First-principles data

When ordered Sc₀.₅In₀.₅N (space group P4/mmm) (uniaxially strained by -0.75% along [001]) is calculated with DFT (PBEsol), the lattice parameter a is 3.220 Å, the c-axis lattice parameter is 4.566 Å, the mass density is 6.586 g/cm³, the mean distance to the closest neighbouring atom is 2.277 Å, the min. In–1NN distance is 2.277 Å and the distance from indium to the furthest atom in its first coordination sphere is 2.283 Å.
When hydrophilite (CaCl₂) is calculated with DFT (LDA), the Debye temperature from elastic constants is 239.1 K.
When the strontium titanium oxide SrTiO₃ (space group R3m) is calculated with DFT (PBE), the calculated smallest valence-to-conduction band gap at the same k-point is 2.629 eV. Experimentally, SrTiO3 (Pm-3m) has a smallest direct gap of 3.85 eV (spectroscopic ellipsometry at room temperature).
We ran DFT (PBEsol) on zinc blende ZnS (space group F4̄3m) and found that its calculated smallest valence-to-conduction band gap at the same k-point is 2.091 eV. In experiments on it, the band gap is 3.85 eV (zincblende, 19 K, measured value quoted from literature).